Simulation summary

r2SCAN predicts that monoclinic Bi<sub>4</sub>PO<sub>4</sub>I [No. 12] has a density of 8.733 g/cm³, a mean distance to the nearest neighbour of 2.402 Å, a lattice constant a of 12.87 Å, a lattice constant b of 3.879 Å, a lattice constant c of 8.310 Å and a β of the conventional cell of 104.1 °.
PBE+D3(BJ) gives tetragonal PdPb<sub>2</sub> [No. 139] a density of 12.21 g/cm³, a mean distance to the nearest neighbour of 2.964 Å, a lattice constant a of 3.405 Å, a lattice constant c of 12.22 Å and a mean distance from the Pb site to its 4 nearest neighbours of 2.964 Å.
PBE predicts that L10 PdFe has a density of 9.740 g/cm³, a mean distance to the nearest neighbour of 2.687 Å, a lattice constant a of 2.709 Å, a lattice constant c of 3.770 Å and a shortest distance from Pd to another atom of 2.687 Å. In experiments on it, a = 2.73, c = 3.73 Å (L1_0, small primitive tetragonal cell).
PBE+D3(BJ) predicts that NbMoSe4 [P-6m2] has a density of 6.849 g/cm³, a mean distance to the nearest neighbour of 2.561 Å, a lattice constant a of 3.349 Å, a lattice constant c of 12.60 Å and a mean distance from the Nb site to its 6 nearest neighbours of 2.580 Å.
r2SCAN predicts that cubic double perovskite WMgPb<sub>2</sub>O<sub>6</sub> has a density of 9.407 g/cm³, a mean distance to the nearest neighbour of 2.119 Å, a lattice constant a of 7.976 Å and a mean distance from the Pb site to its 12 nearest neighbours of 2.821 Å. Experiment gives WMgPb2O6 (C2221) a density of 9190 kg/m³.
PBE predicts that tetragonal ZrHfN<sub>2</sub> [No. 123] has a density of 10.37 g/cm³, a mean distance to the nearest neighbour of 2.283 Å, a lattice constant a of 3.231 Å, a lattice constant c of 4.566 Å and a mean distance from the Zr site to its 6 nearest neighbours of 2.284 Å.
r2SCAN+rVV10 predicts that Ni2P2S3Se3 [R3] has a density of 4.268 g/cm³, a mean distance to the nearest neighbour of 2.183 Å, a lattice constant a of 5.975 Å, a lattice constant c of 19.35 Å and a mean distance from the Ni site to its 6 nearest neighbours of 2.504 Å.
PBE predicts that cubic Pd [No. 225] has a density of 11.52 g/cm³, a mean distance to the nearest neighbour of 2.789 Å, a lattice constant a of 3.945 Å and a mean distance from the Pd site to its 12 nearest neighbours of 2.789 Å. In experiments on Pd (Fm-3m), the density is 12.02 g/cm³ (wrought metal) and a = 3.91 Å (fcc).
PBE predicts that monoclinic W<sub>2</sub>NbTa [No. 6] has a density of 15.69 g/cm³ and a mean distance to the nearest neighbour of 2.779 Å.
PBEsol gives rutile PtO2 [P42/mnm] a density of 11.53 g/cm³, a mean distance to the nearest neighbour of 1.979 Å, a lattice constant a of 4.519 Å, a lattice constant c of 3.203 Å and a mean distance from the Pt site to its 6 nearest neighbours of 2.000 Å. In the lab, it shows a = 4.485, c = 3.13 Å (powder). In the lab, PtO2 (P-3m1) shows a density of 10.2 g/cm³.
r2SCAN predicts that monoclinic Zr<sub>2</sub>WTa<sub>4</sub>C<sub>7</sub> [No. 8] has a density of 12.09 g/cm³, a mean distance to the nearest neighbour of 2.215 Å, a lattice constant a of 13.96 Å, a lattice constant b of 3.186 Å, a lattice constant c of 7.822 Å and a β of the conventional cell of 112.0 °.
rVV10 predicts that trigonal Y<sub>2</sub>Ge<sub>2</sub>Te<sub>5</sub> [No. 164] has a density of 5.508 g/cm³, a mean distance to the nearest neighbour of 3.032 Å, a lattice constant a of 4.365 Å, a lattice constant c of 17.56 Å and a mean distance from the Y site to its 6 nearest neighbours of 3.122 Å.